DFT results

Within DFT-r2SCAN, BaTi2Tc3 [P4/nmm] is found to have a volume of 22.5 Å³/atom.
Within r2SCAN+rVV10, NaSb$_2$Te$_2$ [#166] is found to have a volume of 30.7 Å³/atom.
CdTi2O5 [Cmcm] was studied in DFT-r2SCAN, where its volume equals 12.4 Å³/atom.
CsLiPt$_4$Al$_8$ [#166] was studied in DFT-r2SCAN, where its volume equals 19.2 Å³/atom.
Sc3GaO6 [R-3] was studied in DFT-r2SCAN, where its volume equals 11.4 Å³/atom.
Within DFT-r2SCAN, C49 HfSi$_2$ is found to have a volume of 16.2 Å³/atom. In the lab, it shows a volume of 16.23 Å³/atom (diffraction).
GaCrO$_3$ [#148] was studied in DFT-HSE06, where its volume equals 9.6 Å³/atom.
Ba8La4Cu3O6N6 [Immm] was studied in DFT-r2SCAN, where its volume equals 19.9 Å³/atom.
Ca4PbO5 [I4] was studied in DFT-HSE06, where its volume equals 14.7 Å³/atom.
CsScTe$_4$ [#15] was studied in r2SCAN+rVV10, where its volume equals 37.5 Å³/atom.
CsOs$_8$Si$_6$As$_2$ [#123] was studied in DFT-r2SCAN, where its volume equals 16.3 Å³/atom.
HgZnO2 [R-3m] was studied in DFT-r2SCAN, where its volume equals 13.4 Å³/atom.
Within r2SCAN+rVV10, Bi$_2$Ge$_3$Te$_6$ [#166] is found to have a volume of 30.2 Å³/atom. When Bi2Ge3Te6 (R3m) is measured, the volume is 28.37 Å³/atom (diffraction).
Within r2SCAN+U, LuCoO$_3$ [#185] is found to have a volume of 11.7 Å³/atom. As measured, LuCoO3 (Pnma) has a volume of 10.01 Å³/atom (diffraction).
Bi$_2$O$_3$ [#186] was studied in DFT-r2SCAN, where its volume equals 15.2 Å³/atom. Experimentally, Bi2O3 (P-421c) has a volume of 16.88 Å³/atom (diffraction).
Ca15NiO16 [Immm] was studied in r2SCAN0, where its volume equals 13.3 Å³/atom.
Within r2SCAN+U, Ce$_5$Cu$_2$Th$_2$O$_{16}$ [#70] is found to have a volume of 13.4 Å³/atom.
Th7UCo4Si10 [Amm2] was studied in DFT-r2SCAN, where its volume equals 20.9 Å³/atom.
Within DFT-r2SCAN, LiCdAl$_3$P$_4$ [#215] is found to have a volume of 20.0 Å³/atom.
Within DFT-r2SCAN, CuHgPS4 [Pna21] is found to have a volume of 21.4 Å³/atom.
Within DFT-r2SCAN, InZr$_2$N$_2$ [#129] is found to have a volume of 15.4 Å³/atom.
IrSn2 [Cmce] was studied in DFT-r2SCAN, where its volume equals 20.6 Å³/atom. In the lab, IrSn2 (Fm-3m) shows a volume of 21.22 Å³/atom (diffraction).
TaNb$_2$N$_3$ [#155] was studied in DFT-r2SCAN, where its volume equals 10.8 Å³/atom.
Within DFT-r2SCAN, BaLaPd$_2$ [#59] is found to have a volume of 28.4 Å³/atom.
Within DFT-r2SCAN, Mg6B14O26(SO4) [F23] is found to have a volume of 8.9 Å³/atom.
Within DFT-r2SCAN, Ni8Ga8H [P4/mmm] (no spin) is found to have a volume of 11.4 Å³/atom.
CdAl$_2$O$_4$ [#166] was studied in DFT-r2SCAN, where its volume equals 11.0 Å³/atom.
CsSr$_5$N$_{10}$ [#67] was studied in r2SCAN+rVV10, where its volume equals 18.7 Å³/atom.
Within DFT-r2SCAN, Be$_2$BPN$_4$ [#7] is found to have a volume of 7.2 Å³/atom.
Within r2SCAN+rVV10, Ba$_2$La$_3$As$_3$S$_2$ [#139] is found to have a volume of 30.6 Å³/atom.
Rb2CaO2 [Ibam] was studied in DFT-r2SCAN, where its volume equals 22.1 Å³/atom.
Within DFT-PBEsol, CoPt2 [P63mc] is found to have a volume of 13.8 Å³/atom.